Calculated properties

[r2SCAN+SOC] tetragonal CsNSi (space group P4/nmm): average volume per atom = 33.3 Å3/atom
[r2SCAN] orthorhombic CuMnSc2Si4 (space group Amm2): average volume per atom = 14.4 Å3/atom
[PBEsol] trigonal Hf3Pd12Ti (space group P-3m1): average volume per atom = 15.2 Å3/atom
[SCAN+rVV10] cubic Cl6NaRb2Sm (space group Fm-3m): average volume per atom = 29.8 Å3/atom
[LDA] C4H3Cl2NS (space group P21/c), at 1.5 GPa: average volume per atom = 12.0 Å3/atom; vs expt.: C4H3Cl2NS (P21/c) at ambient pressure: volume 15.05 Å³/atom (293 K, diffraction)
[PET-MAD-S 1.6 (machine-learned potential)] chalcopyrite CdSnAs2 (space group I-42d): average volume per atom = 28.4 Å3/atom
[r2SCAN+D3(BJ)] orthorhombic Cl2F3ISi (space group Cmce), under 1 GPa: average volume per atom = 21.0 Å3/atom
[HSE06] rhombohedral Eu4In3Mg (space group R-3m): average volume per atom = 32.7 Å3/atom
[PET-OMat-S (machine-learned potential)] orthorhombic CoAsS (cobalt sulfarsenide) (space group Pmn2_1), initialized as orthorhombic Pmn2_1: average volume per atom = 15.0 Å3/atom; vs expt.: CoAsS (Pca21): volume 14.51 Å³/atom (diffraction)
[r2SCAN] Zr10PdPt (space group C2/m): average volume per atom = 21.4 Å3/atom
[r2SCAN] monoclinic Cd3SSe6Zn4 (space group Cm): average volume per atom = 24.7 Å3/atom
[Stillinger-Weber (force field)] rhombohedral HgS (mercury sulfide) (space group R3m): average volume per atom = 25.1 Å3/atom; vs expt.: HgS (F-43m): volume 25.05 Å³/atom (diffraction)
[EAM (force field)] Mg2Cu (space group Fm-3m): average volume per atom = 22.5 Å3/atom; vs expt.: Mg2Cu (Fddd): volume 18.22 Å³/atom (diffraction)
[EAM (force field)] hexagonal Cu3Mo (space group P6_3/mmc): average volume per atom = 12.9 Å3/atom
[rev-vdW-DF2] trigonal S6SnZr2 (space group P-3m1), (0001)-plane biaxial strain: -2.4%: average volume per atom = 21.8 Å3/atom
[HSE06] Ga2Al3N5 (space group C2/m): average volume per atom = 8.7 Å3/atom